Within PET-OMat-S (machine-learned potential), VNb$_{2}$N$_{3}$ (P$\bar{3}$m1, trigonal) is found to have a cell volume per atom of 10 A^3/atom.

LiBiGe$_{2}$O$_{6}$ (P4/mmm, tetragonal) (at p = 9 GPa) was studied in PET-OMat-S (machine-learned potential), where its cell volume per atom equals 10 A^3/atom.

Within SevenNet-l3i5+D3(BJ) (machine-learned potential), KNaCoF4 (Fmm2) is found to have a cell volume per atom of 14 A^3/atom.

Within PET-MAD-S 1.6 (machine-learned potential), ordered Hf$_{0.75}$Zr$_{0.25}$O$_{2}$ (P$\bar{4}$2m, tetragonal) (-2% strain applied along the [001] axis) is found to have a cell volume per atom of 11 A^3/atom.

Within SevenNet-l3i5+D3(BJ) (machine-learned potential), WMoS2Se2 (P3m1) (-2.4% biaxial strain in the (0001) plane) is found to have a cell volume per atom of 18 A^3/atom.

PbHf$_{3}$C$_{3}$Sn (P3m1, trigonal) (at p = 6 GPa) was studied in PET-OMAD-S (machine-learned potential), where its cell volume per atom equals 18 A^3/atom.

PtAg (Pm, monoclinic) was studied in GGA-PBEsol, where its cell volume per atom equals 16 A^3/atom.

In the lab, Ta3Au (Pm-3n) shows a volume of 17.78 Å³/atom (diffraction). Within PET-OMat-S (machine-learned potential), A15 Ta3Au (Pm-3n) is found to have a cell volume per atom of 18 A^3/atom.

Within MACE-MPA-0 (machine-learned potential), ordered Ca$_{0.5}$Sr$_{0.5}$TiO$_{3}$ (P4mm, tetragonal) (biaxial ε$_{∥}$ = -3%, (001) plane) is found to have a cell volume per atom of 13 A^3/atom.

InGa6AlN8 (P-42m) was studied in MACE-MPA-0+D3(BJ) (machine-learned potential), where its cell volume per atom equals 12 A^3/atom.

In the lab, InSb (F-43m) shows a volume of 34.12 Å³/atom (diffraction). wurtzite InSb was studied in GGA-PBEsol, where its cell volume per atom equals 34 A^3/atom.

Experimentally, Ta5N6 (P63/mcm) has a volume of 10.92 Å³/atom (diffraction). Ta5N6 (P63/mcm) was studied in PET-OMAD-S (machine-learned potential), where its cell volume per atom equals 11 A^3/atom.

Within GGA-PBEsol, Hf$_{3}$Nb$_{3}$C$_{2}$N$_{4}$ (C2/m, monoclinic) (C2/m-ordered, unlike-pair fraction 50%) is found to have a cell volume per atom of 11 A^3/atom.

Within PET-OMat-S (machine-learned potential), AgCo$_{2}$Al$_{3}$ (P2/m, monoclinic) is found to have a cell volume per atom of 14 A^3/atom.

Within GFN1-xTB (tight binding), ordered W$_{0.25}$Mo$_{0.75}$S$_{0.75}$Se$_{1.25}$ (P3m1, trigonal) (remark: doubtful: it relaxed to a cell whose proportions differ from the given one's by over 8%) is found to have a cell volume per atom of 19 A^3/atom.

Ga$_{2}$AlN$_{3}$ (P3m1, trigonal) (biaxial ε$_{∥}$ = +2%, (0001) plane) was studied in GGA-PBE, where its cell volume per atom equals 12 A^3/atom.